First-principles data

| Compound | Symmetry | Case | Method | Remark | V/N [Å³/atom] | expt. |
|---|---|---|---|---|---|---|
| InTlS | Cmcm | - | DFT (PBEsol) | - | 26.7 | - |
| Mn2VTa | Cmmm | - | DFT (PBEsol) | doubtful: it relaxed to a cell whose proportions differ from the given one's by over 8% | 12.7 | - |
| Al2BaSiSe6 | P1 | -1.2% biaxial strain parallel to (010) | hybrid DFT (HSE06) | - | 26.5 | - |
| Lu2PdZnO6 | R-3 | - | hybrid DFT (HSE06) | - | 11.7 | - |
| FeB-type TiB | - | - | DFT (PBEsol) | - | 10.4 | volume = 10.67 Å³/atom (diffraction) |
| CuMg5 | P-62m | - | LAK | - | 19.8 | - |
| Al2Nb5TiC4 | P3m1 | - | DFT (r2SCAN) | - | 13.4 | - |
| PbSnMg2PAs3 | P1 | - | PET-OMAD-S (machine-learned potential) | - | 27.5 | - |
| In4NP2As | P-4m2 | - | GFN1-xTB (tight binding) | - | 24.3 | - |
| V3Ti5 | P4/mmm | - | r2SCAN-L | - | 15.7 | - |
| spinel Mg2SiO4 | - | -2.4% biaxial strain parallel to (001) | optPBE-vdW | - | 9.3 | unstrained Mg2SiO4 (Fd-3m): volume = 9.36 Å³/atom (diffraction) |
| ordered Mg0.5Hg0.5Te | P-4m2 | +0.5% biaxial strain parallel to (001) | DFT (r2SCAN) | - | 34.7 | - |
| Ti2BaN3 | Immm | - | MACE-MPA-0 (machine-learned potential) | - | 13.8 | - |
| Pb3BaSe4 | Cmmm | - | PET-OMAD-S (machine-learned potential) | - | 30.2 | - |
| MgZn2O3 | P-3m1 | - | rigid-ion Morse (force field) | - | 9.2 | - |
| SnZnSc2O6 | R3 | uniaxial [0001] strain of -2% | DFT (PBEsol) | - | 11.4 | - |
| Ti4Pt4In2BiSb | I-4 | - | vdW-DF3-opt2 | - | 20.1 | - |
| In2Al2PSb2As | C2 | - | hybrid DFT (HSE06) | - | 27.8 | - |
| Pd3W | I4/mmm | at p = 10 GPa | EAM (force field) | - | 15.0 | - |
| K2Pt3Te4 | Fmmm | - | DFT (LDA) | doubtful: it relaxed to a cell whose proportions differ from the given one's by over 8% | 27.3 | - |
| ordered Si0.5Ge0.5 | P6_3mc | -0.5% biaxial strain parallel to (10-10) | GFN1-xTB (tight binding) | - | 23.0 | - |
| Ca4Li2PNSe2 | I4/mmm | - | DFT (r2SCAN) | - | 21.8 | - |
| SiO2 | C222_1 | - | DFT (r2SCAN) | - | 14.9 | volume = 15.08 Å³/atom (diffraction) |
| Bi2Ba2O2TeS2 | C2/m | - | HSE12s | - | 27.5 | - |
| NbScO4 | C2/m | - | BLYP | - | 14.4 | - |
| Sc2S | P-3m1 | uniaxial [1-100] strain of +1.2% | hybrid DFT (HSE06) | - | 20.7 | - |
| CrRbF6 | R-3 | - | DFT (r2SCAN) | - | 14.9 | - |
| VRh3 | Pm-3m | - | hybrid DFT (HSE06) | - | 13.2 | volume = 13.66 Å³/atom (diffraction) |
| AlTi2HfB | P4/mmm | - | PET-OMat-S (machine-learned potential) | - | 16.7 | - |
| Sr2LiNS | P4/mmm | - | DFT (LDA) | - | 19.6 | - |
| Pt10CuNi | Imm2 | - | EAM (force field) | - | 14.4 | - |
| WFr2OCl5 | I4mm | - | DFT (PBEsol) | - | 30.0 | - |